NbNiLiO₄ (space group P4₃22, no. 95) by HSE06 -> ΔHf -2.3 eV per atom
Ag₂Zr (space group I4/mmm, no. 139) by r2SCAN -> ΔHf 0.0 eV per atom
ZnScAlO4 (space group Cmcm) by r2SCAN -> ΔHf -3.0 eV per atom
silver thioantimonite (Ag₃SbS₃) (space group P2₁2₁2₁, no. 19) by r2SCAN -> ΔHf -0.2 eV per atom; vs experiment: Ag3SbS3 (R3c): formation enthalpy -141 kJ/mol (at 298 K, by electromotive force measurements)